Computed values

NiTa2S6 [C2/m, monoclinic]; HSE12s (remark: doubtful); calculated band gap: 0.4 eV
Hf2Zr2C3(001) surface [P-1, triclinic], slab thickness = 16.8 Å; r2SCAN+SOC; calculated band gap: 0.0 eV
LuScNi2Ga4 [Amm2, orthorhombic]; HSE06; calculated band gap: 0.0 eV
ScTi4Rh5 [P4/mmm], (101) surface, 11.7 Å film; r2SCAN+SOC; calculated band gap: 0.0 eV
Y2ScIn3Se6(010) surface [C2/m, monoclinic], slab thickness = 18.0 Å; HISS; calculated band gap: 1.3 eV
ordered NiGa0.8Al0.2 [P4/mmm, tetragonal]; HSEsol; calculated band gap: 0.0 eV
YScNb2O8 [I-4, tetragonal]; HSE06; calculated band gap: 5.1 eV
Sn2WMo2S10 [Cm], sheet, 2 layers; HSE06+D3; calculated band gap: 0.8 eV
Ac2Cu2O5 [C2/m], (100) surface, 12.7 Å film; HISS; calculated band gap: 0.0 eV
In4S3Se3 [C2]; r2SCAN; calculated band gap: 0.3 eV
KHO [P21/c, monoclinic]; GW (G0W0@r2SCAN); calculated band gap: 6.6 eV
W3SiO8 [C222, orthorhombic]; r2SCAN; calculated band gap: 0.0 eV
Ba2ScO4(001) surface [I4/mmm, tetragonal], slab thickness = 6.6 Å; HSE06; calculated band gap: 0.0 eV
ZnCd5O6 [P31m]; B1WC; calculated band gap: 1.0 eV [lab value: ZnCd5O6 (alloy, Fm-3m): band gap = 1.09 eV (film, ARPES)]
La2Sc [Immm, orthorhombic]; HSE06; calculated band gap: 0.0 eV
Pb3S2Br2, (001) film, about 8 Å thick (on the ordered crystal's own axes), with Cl for the outermost Br; HSE06; calculated band gap: 2.4 eV
RuPdAs(110) surface [F-43m, cubic], slab thickness = 8.1 Å; HSE06; calculated band gap: 0.0 eV
BaRhTeO6(11-20) surface [P312, trigonal], slab thickness = 5.2 Å; HISS; calculated band gap: 3.0 eV
In4HgTe3(010) surface [P2/c, monoclinic], slab thickness = 8.7 Å; r2SCAN; calculated band gap: 0.0 eV
ScHfAu4(010) surface [C2/m, monoclinic], slab thickness = 7.0 Å; HSE12s; calculated band gap: 0.0 eV
CoPdNi3(11-20) surface [R3m, rhombohedral], slab thickness = 6.3 Å; r2SCAN; calculated band gap: 0.0 eV
CaAs2(010) surface [P21/m, monoclinic], slab thickness = 9.4 Å; HSE06; calculated band gap: 0.0 eV
NbIr5Ga4(110) surface [P4/mmm, tetragonal], slab thickness = 4.2 Å; HSE06; calculated band gap: 0.0 eV
AgCdAlTe3 [Cm], (010) surface, 11.1 Å film; HISS+SOC; calculated band gap: 2.4 eV
BaAg2SiSe2Te2 [C2, monoclinic]; r2SCAN; calculated band gap: 0.6 eV
Al2SbBi, (110)-oriented film, ~9 Å thick, outermost Bi replaced by As; HISS; calculated band gap: 1.4 eV
Rb2PdP2(100) surface [Cmcm, orthorhombic], slab thickness = 6.5 Å; HSEsol; calculated band gap: 1.1 eV
Pb3SnSSe3(010) surface [Cm, monoclinic], slab thickness = 10.6 Å; PBEsol; calculated band gap: 0.5 eV
SnSeTe [P21/m, monoclinic]; r2SCAN; calculated band gap: 0.0 eV
Y2IrGe(010) surface [P21/m, monoclinic], slab thickness = 8.2 Å; HSE06; calculated band gap: 0.0 eV
CaHfSb2 [R-3m, rhombohedral]; HSE06; calculated band gap: 0.0 eV
ordered ZnS0.2Te0.8(100) surface [Imm2, orthorhombic], slab thickness = 8.4 Å; HSE06; calculated band gap: 2.8 eV